Na3ClF2 [No. 164] by DFT-HSE06 -> V/N 15.6 Å3/atom
ordered Zn0.5Cd0.5AlCl4 [No. 1] by HSE06+D3(BJ) -> CBM effective mass 0.70 mₑ
Sc3InN4 [I4/mmm], at 3 GPa by DFT-HSE06 -> calculated minimum direct band gap 1.789 eV
Rh2GaB2 [No. 139] by r2SCAN+D3(BJ)-ATM -> bulk resistivity × MFP, c direction 37.71 10⁻¹⁶ Ω m²
Ba2AgAuAs2 [No. 187] by DFT (LDA) -> E_f -0.88 eV atom⁻¹
ordered Sn0.25Ge0.125Si0.625 [No. 111], +1.5% [110] uniaxial strain by PBEsol on HSE06 bands with spin–orbit coupling -> mean mobility of electrons over crystal directions at 300 K 14960 cm² V⁻¹ s⁻¹, electron mobility parallel to the applied stress at 300 K 15670 cm² V⁻¹ s⁻¹, electron mobility μe at 300 K averaged over directions normal to the stress axis 14600 cm² V⁻¹ s⁻¹
BaMg3O4 [No. 65] by BEEF-vdW -> E_f -2.39 eV atom⁻¹
TaN (tantalum nitride) [No. 109], +1.6% (001) biaxial strain by SevenNet-l3i5 (machine-learned potential) -> V/N 11.2 Å3/atom [lab value: unstrained TaN (P6/mmm): volume = 11.31 Å³/atom (diffraction)]